Computed values

DFT-PBE run on Mg2TiGeO6 (space group R3) finished: electron band mass = 1.36 m_0
DFT (LDA) run on Ti4VCN4 (space group #160) (remark: doubtful: it includes the strain energy of another functional's geometry) finished: ΔE_f = -1.8 eV atom⁻¹
DFT-PBE run on KSnS2 (potassium tin sulfide) (space group #166), uniaxially strained by +1% along [0001] finished: average volume per atom = 27 Å³/atom [observed: unstrained KSnS2 (R-3m): volume = 24.89 Å³/atom (diffraction)]
DFT-PBE run on Pb2HfTiO6 (lead hafnium titanium oxide) (space group #225) (remark: doubtful: it includes the strain energy of another functional's geometry) finished: ΔE_f = -2.4 eV atom⁻¹
DFT-r2SCAN run on CsCdF3 (cesium cadmium fluoride) (space group #221), in the CsMgF3 lattice finished: lowest zone-center optical phonon frequency (negative if imaginary) = 56.03 cm-1, mean high-frequency relative permittivity = 2.693, n_avg (long-wavelength limit, mean over directions) = 1.641, signed birefringence (n_ε − n_ω) = 0.000
SevenNet-l3i5 (machine-learned potential) run on ZrTi3Se8 (zirconium titanium selenide) (space group #21) finished: average volume per atom = 23 Å³/atom
DFT-PBEsol run on B1 ZnS finished: average volume per atom = 16 Å³/atom [observed: ZnS (16-layer polytype, P63mc): volume = 19.78 Å³/atom (diffraction)]
DFT (LDA) run on SnGeSi6 (space group #160), at a pressure of 2 GPa finished: lowest zone-center optical phonon frequency (negative if imaginary) = 83.38 cm-1
DFT-PBE run on GeFe2O4 (space group #227), at a pressure of 6 GPa finished: DOS within ~0.4 eV of E_F = 0.462 states/eV per atom, spin polarisation near the Fermi level = -99.03 %, maximum spin magnetic moment on a single atom = 3.391 Bohr magnetons [observed: GeFe2O4 (Fd-3m) at ambient pressure: ordered moment = 4.05 μB (for Fe, 1.8 K, neutron powder diffraction)]
MACE-MPA-0 (machine-learned potential) run on CsNaCd8As6 (space group Pmmm) finished: average volume per atom = 28 Å³/atom
HSEsol run on K2Sb2ZrS6 (space group #147) finished: calculated E_g = 2.2 eV
DFT-r2SCAN run on ThGeO4 (space group #141), -3% strain along the [100] axis, no transverse cell relaxation finished: E_strained − E_unstrained = 13.08 meV/atom, uniaxial stress (tension positive) = -10.13 GPa
PET-OMat-S (machine-learned potential) run on In2GaAl2P5 (space group Imm2) finished: ΔE_f = -0.4 eV atom⁻¹
PBE+D3(BJ) run on Al4TeSe2S (space group #160) finished: electron band mass = 0.40 m_0
DFT-PBE run on Co2WMoO8 (cobalt tungsten molybdenum oxide) (space group #3), uniaxially strained by -3.6% along [100] finished: calculated E_g = 0.0 eV
optB88-vdW run on Hf2S3Se (space group #44), in the Mo2S3Se lattice finished: DOS within ~0.4 eV of E_F = 0.331 states/eV per atom
DFT (LDA) run on rutile TiO2 (space group #136) finished: average volume per atom = 10 Å³/atom [observed: volume = 10.41 Å³/atom (diffraction)]
DFT-PBEsol run on Zn4GeS6 (space group #9) finished: reciprocal of the direction-averaged inverse hole effective mass = 0.522 m_0
HSE06@PBE run on Sr6CN2Te (space group #123) finished: calculated E_g = 0.7 eV
DFT-r2SCAN run on CdHgS2 (cadmium mercury sulfide) (space group #115), (001) biaxial strain, ε = -2.25% finished: average volume per atom = 26 Å³/atom
DFT-PBE run on ScBiAl2O6 (scandium bismuth aluminum oxide) (space group #146), uniaxially strained by +1.6% along [0001] finished: length of lattice vector a = 5.261 Å, cell parameter along the c axis = 13.58 Å, ρ = 6.181 g cm⁻³, ⟨d_NN⟩ = 1.974 Å, minimum distance from Al to its nearest neighbors = 1.886 Å, d_max from Al to its first coordination shell = 2.017 Å
PET-OMat-S (machine-learned potential) run on intermetallic Co3Ni4Cu (space group #99) (remark: without LO-TO splitting) finished: ω_max(Γ) = 279 cm-1
PET-OMat-S (machine-learned potential) run on PbZnS2 (space group R3m) finished: ΔE_f = -0.5 eV atom⁻¹
DFT (LDA) run on ZrTiSe2S2 (space group #156), (0001) biaxial strain, ε = -0.5% finished: DOS within ~0.4 eV of E_F = 0.245 states/eV per atom